1. ordered Ge₀.₇₅Si₀.₂₅O₂ in #5: LAK (remark: doubtful: it includes the strain energy of another functional's geometry) formation energy per atom -2.15 eV/atom
2. KAgTe in #129: r2SCAN+D4 (remark: doubtful: it includes the strain energy of another functional's geometry) formation energy per atom -0.71 eV/atom
3. GaAlO₃ in #148: SevenNet-l3i5 (machine-learned potential) formation energy per atom -2.41 eV/atom
4. TaNbFe4Al2 in R-3m: MACE-MPA-0 (machine-learned potential) formation energy per atom -0.40 eV/atom
5. anatase IrO2 in I41/amd: DFT-PBEsol formation energy per atom -0.58 eV/atom [observed: IrO2 (P42/mnm): formation enthalpy = -241.5 kJ/mol (298 K)]
6. Cs₂HF in #166: DFT-PBE formation energy per atom -1.41 eV/atom
7. In3SbS4 in I-43m: DFT-PBE formation energy per atom -0.15 eV/atom
8. Zr₂PbSiO₈ in #119: MACE-MPA-0+D3(BJ) (machine-learned potential) formation energy per atom -2.66 eV/atom
9. SnPtS2Se2 in C2/m, sheet, 1 layer: DFT (LDA) (remark: doubtful: it includes the strain energy of another functional's geometry) formation energy per atom -0.40 eV/atom
10. α-molybdenum(IV) telluride: rev-vdW-DF2 formation energy per atom -0.25 eV/atom [observed: MoTe2 (P21/m): formation enthalpy = -84 kJ/mol, or -0.2902 eV/atom (powder, 298.15 K, quoted from O'Hare and Hope)]
11. TeSe in #5: PET-OMAD-S (machine-learned potential) formation energy per atom -0.02 eV/atom
12. LiAgReI₆ in #146, sheet, 1 layer: optB88-vdW (remark: doubtful: it includes the strain energy of another functional's geometry) formation energy per atom -0.57 eV/atom
13. Al₆Ga₂Te₃Se₅ in #6: PBE+D3(BJ) formation energy per atom -0.48 eV/atom
14. SiGeN₂O in #9: DFT-PBE formation energy per atom -1.05 eV/atom
15. As₂SeS₂, sheet: DFT-PBE formation energy per atom -0.12 eV/atom
16. Ga₄Al₂P₃Sb₂As in #8: DFT (LDA) formation energy per atom -0.32 eV/atom